How well do first-principles methods describe KNb4O6 (P4/mmm)?

Volume
- calculated, DFT-r2SCAN: 12.9 Å³/atom
- calculated, DFT-PBE: 13.13 Å³/atom
- expt.: 12.86 Å³/atom (diffraction)